| Crystal | Symmetry | Theory | Remark | Result | experimental value |
|---|---|---|---|---|---|
| YSc3InN5 | Imm2 | PET-OMAD-S (machine-learned potential) | - | arithmetic mean of the Voigt and Reuss shear moduli 123.7 GPa; aggregate Young's modulus Y (VRH) 303.4 GPa; ν<sub>H</sub> 0.226; v<sub>L</sub> (polycrystal) 7.886 km/s; polycrystalline transverse sound velocity 4.691 km/s; Θ<sub>D</sub> (elastic) 674.1 K | - |
| zinc blende GaP | No. 216 | PBE+D3(BJ) | - | arithmetic mean of the Voigt and Reuss shear moduli 50.25 GPa; aggregate Young's modulus Y (VRH) 126.2 GPa; elastic constant C<sub>11</sub> 132.3 GPa; elastic constant C<sub>12</sub> 62.97 GPa; elastic constant C<sub>44</sub> 64.46 GPa; ν<sub>H</sub> 0.256 | shear modulus = 56.5 GPa, Young's modulus = 142 GPa, C11 = 142 GPa (cubic, single crystal, 298 K), C12 = 62.53 GPa (zincblende, single crystal, 300 K, n-type, 1-8e16 cm-3), C44 = 70.33 GPa (single crystal, 300 K), Poisson's ratio = 0.244 (isotropic average of measured elastic constants) |
| FeCo<sub>2</sub>Si<sub>6</sub> | No. 164 | PET-OMat-S (machine-learned potential) | - | arithmetic mean of the Voigt and Reuss shear moduli 68.89 GPa; aggregate Young's modulus Y (VRH) 178.1 GPa; elastic constant C<sub>11</sub> 243.1 GPa; elastic constant C<sub>12</sub> 95.33 GPa; elastic constant C<sub>13</sub> 89.42 GPa; elastic constant C<sub>33</sub> 253.2 GPa | - |
| CdMgZn<sub>4</sub>O<sub>6</sub> | No. 146 | MACE-MPA-0 (machine-learned potential) | - | arithmetic mean of the Voigt and Reuss shear moduli 33.74 GPa; aggregate Young's modulus Y (VRH) 92.13 GPa; elastic constant C<sub>11</sub> 162.0 GPa; elastic constant C<sub>12</sub> 96.07 GPa; elastic constant C<sub>13</sub> 84.45 GPa; elastic constant C<sub>33</sub> 170.5 GPa | - |
| PtAu3Ag | P1 | PET-OMat-S (machine-learned potential) | - | arithmetic mean of the Voigt and Reuss shear moduli 25.36 GPa; aggregate Young's modulus Y (VRH) 71.80 GPa; largest normal-mode wavenumber at the simulation cell's Brillouin-zone center 159.7 cm-1; mixing energy relative to Au<sub>4</sub>Ag and Pt<sub>4</sub>Ag in the C2/m structure 5.914 meV per atom | - |
| cubic Ag<sub>2</sub>O | - | PBE | doubtful | arithmetic mean of the Voigt and Reuss shear moduli 1.00 GPa; aggregate Young's modulus Y (VRH) 2.97 GPa; elastic constant C<sub>11</sub> 72.34 GPa; elastic constant C<sub>12</sub> 69.10 GPa; elastic constant C<sub>44</sub> 0.71 GPa; ν<sub>H</sub> 0.493 | - |
| Y<sub>5</sub>In<sub>3</sub>O<sub>12</sub> | No. 1 | PBEsol | - | arithmetic mean of the Voigt and Reuss shear moduli 60.50 GPa; aggregate Young's modulus Y (VRH) 160.5 GPa; largest normal-mode wavenumber at the simulation cell's Brillouin-zone center 578.5 cm-1; mixing energy relative to In<sub>2</sub>O<sub>3</sub> and Y<sub>2</sub>O<sub>3</sub> in the Pbcn structure 6.146 meV per atom; ν<sub>H</sub> 0.327; v<sub>L</sub> (polycrystal) 6.169 km/s | - |
| YLuGe<sub>2</sub>O<sub>7</sub> | No. 5 | SevenNet-l3i5 (machine-learned potential) | - | arithmetic mean of the Voigt and Reuss shear moduli 46.88 GPa; aggregate Young's modulus Y (VRH) 125.1 GPa; ν<sub>H</sub> 0.334; v<sub>L</sub> (polycrystal) 5.804 km/s; polycrystalline transverse sound velocity 2.899 km/s; Θ<sub>D</sub> (elastic) 400.8 K | - |
| B1 InN | - | r2SCAN | - | arithmetic mean of the Voigt and Reuss shear moduli 108.1 GPa; aggregate Young's modulus Y (VRH) 271.9 GPa; elastic constant C<sub>11</sub> 292.9 GPa; elastic constant C<sub>12</sub> 133.5 GPa; elastic constant C<sub>44</sub> 132.7 GPa; ν<sub>H</sub> 0.257 | - |
| MgBe<sub>3</sub>O<sub>4</sub> | No. 8 | PBE | - | arithmetic mean of the Voigt and Reuss shear moduli 83.53 GPa; aggregate Young's modulus Y (VRH) 215.4 GPa | - |
| MnFeNi<sub>2</sub> | No. 119 | MEAM (force field) | not the ground state | arithmetic mean of the Voigt and Reuss shear moduli 60.95 GPa; aggregate Young's modulus Y (VRH) 163.1 GPa; elastic constant C<sub>11</sub> 220.3 GPa; elastic constant C<sub>12</sub> 152.3 GPa; elastic constant C<sub>13</sub> 134.0 GPa; elastic constant C<sub>33</sub> 225.3 GPa | - |
| In<sub>6</sub>As<sub>3</sub>Sb<sub>2</sub>P | No. 157 | PET-OMAD-S+D3(BJ) (machine-learned potential) | - | arithmetic mean of the Voigt and Reuss shear moduli 22.03 GPa; aggregate Young's modulus Y (VRH) 58.30 GPa; largest normal-mode wavenumber at the simulation cell's Brillouin-zone center 323.1 cm-1; mixing energy relative to In<sub>2</sub>AsSb and In<sub>2</sub>AsP in the P3m1 structure -5.635 meV per atom; ν<sub>H</sub> 0.323; Vickers hardness predicted by an empirical model 3.327 GPa | - |
| Ga<sub>3</sub>Al<sub>2</sub>InN<sub>6</sub> | No. 157 | SevenNet-l3i5 (machine-learned potential) | - | arithmetic mean of the Voigt and Reuss shear moduli 89.30 GPa; aggregate Young's modulus Y (VRH) 227.4 GPa; largest normal-mode wavenumber at the simulation cell's Brillouin-zone center 706.7 cm-1; mixing energy relative to GaAlN<sub>2</sub> and GaInN<sub>2</sub> in the P3m1 structure -13.36 meV per atom; ν<sub>H</sub> 0.274; Vickers hardness predicted by an empirical model 13.48 GPa | - |
| ordered Sr<sub>3</sub>Si<sub>0.5</sub>Ge<sub>0.5</sub>O | No. 44 | MACE-MPA-0+D3(BJ) (machine-learned potential) | - | arithmetic mean of the Voigt and Reuss shear moduli 28.41 GPa; aggregate Young's modulus Y (VRH) 72.94 GPa | - |
| CoNiZr<sub>2</sub>O<sub>6</sub> | No. 146 | rigid-ion Morse (force field) | - | arithmetic mean of the Voigt and Reuss shear moduli 59.65 GPa; aggregate Young's modulus Y (VRH) 158.3 GPa; elastic constant C<sub>11</sub> 284.8 GPa; elastic constant C<sub>12</sub> 122.2 GPa; elastic constant C<sub>13</sub> 90.88 GPa; elastic constant C<sub>33</sub> 214.7 GPa | - |
| InBP<sub>2</sub> | No. 160 | PET-OMat-S (machine-learned potential) | - | arithmetic mean of the Voigt and Reuss shear moduli 44.10 GPa; aggregate Young's modulus Y (VRH) 111.8 GPa; elastic constant C<sub>11</sub> 115.4 GPa; elastic constant C<sub>12</sub> 38.05 GPa; elastic constant C<sub>13</sub> 61.10 GPa; elastic constant C<sub>33</sub> 217.8 GPa | - |
| zinc blende InSb | - | PET-OMat-S (machine-learned potential) | - | arithmetic mean of the Voigt and Reuss shear moduli 16.39 GPa; aggregate Young's modulus Y (VRH) 42.93 GPa; elastic constant C<sub>11</sub> 50.15 GPa; elastic constant C<sub>12</sub> 31.21 GPa; elastic constant C<sub>44</sub> 23.67 GPa; ν<sub>H</sub> 0.309 | shear modulus = 23 GPa (isotropic average), Young's modulus = 61.9 GPa (zincblende, isotropic polycrystal average), C11 = 66 GPa (zincblende), C12 = 36.7 GPa (single crystal, 298 K, adiabatic), C44 = 30.2 GPa (cubic ZnS structure), Poisson's ratio = 0.298 (isotropic average of measured elastic constants) |
| ordered Sn<sub>0.125</sub>Si<sub>0.875</sub>C | No. 8 | SevenNet-l3i5+D3(BJ) (machine-learned potential) | - | arithmetic mean of the Voigt and Reuss shear moduli 118.8 GPa; aggregate Young's modulus Y (VRH) 299.1 GPa; ν<sub>H</sub> 0.259; Vickers hardness predicted by an empirical model 17.94 GPa | - |
| NbW2Mo2 | Fmmm | MACE-MPA-0 (machine-learned potential) | - | arithmetic mean of the Voigt and Reuss shear moduli 117.5 GPa; aggregate Young's modulus Y (VRH) 313.0 GPa; ν<sub>H</sub> 0.332; v<sub>L</sub> (polycrystal) 5.938 km/s; polycrystalline transverse sound velocity 2.978 km/s; Θ<sub>D</sub> (elastic) 391.8 K | - |
| CdHgSTe | R3m | PET-OMat-S (machine-learned potential) | - | arithmetic mean of the Voigt and Reuss shear moduli 10.29 GPa; aggregate Young's modulus Y (VRH) 28.32 GPa; elastic constant C<sub>11</sub> 56.83 GPa; elastic constant C<sub>12</sub> 27.49 GPa; elastic constant C<sub>13</sub> 25.76 GPa; elastic constant C<sub>33</sub> 70.13 GPa | - |
| ordered Ge<sub>1.5</sub>Sn<sub>1.5</sub>N<sub>4</sub> | No. 6 | MACE-MPA-0 (machine-learned potential) | - | arithmetic mean of the Voigt and Reuss shear moduli 43.76 GPa; aggregate Young's modulus Y (VRH) 119.4 GPa; largest normal-mode wavenumber at the simulation cell's Brillouin-zone center 768.2 cm-1 | - |
| FeRhSi | No. 189 | SevenNet-l3i5 (machine-learned potential) | - | arithmetic mean of the Voigt and Reuss shear moduli 45.81 GPa; aggregate Young's modulus Y (VRH) 125.7 GPa; elastic constant C<sub>11</sub> 252.7 GPa; elastic constant C<sub>12</sub> 158.9 GPa; elastic constant C<sub>13</sub> 143.8 GPa; elastic constant C<sub>33</sub> 155.8 GPa | - |
| B<sub>8</sub>N<sub>4</sub>As<sub>3</sub>P | No. 160 | SevenNet-0 (machine-learned potential) | doubtful: it relaxed to a cell whose proportions differ from the given one's by over 8% | arithmetic mean of the Voigt and Reuss shear moduli 97.05 GPa; aggregate Young's modulus Y (VRH) 259.7 GPa; elastic constant C<sub>11</sub> 433.9 GPa; elastic constant C<sub>12</sub> 290.3 GPa; elastic constant C<sub>13</sub> 119.2 GPa; elastic constant C<sub>33</sub> 492.9 GPa | - |
| In4YGaAl6N12 | P1 | PET-MAD-S 1.6+D3(BJ) (machine-learned potential) | - | arithmetic mean of the Voigt and Reuss shear moduli 83.49 GPa; aggregate Young's modulus Y (VRH) 216.1 GPa; largest normal-mode wavenumber at the simulation cell's Brillouin-zone center 782.0 cm-1; mixing energy relative to In<sub>2</sub>GaAl<sub>3</sub>N<sub>6</sub> and In<sub>2</sub>YAl<sub>3</sub>N<sub>6</sub> in the Cm structure 0.673 meV per atom | - |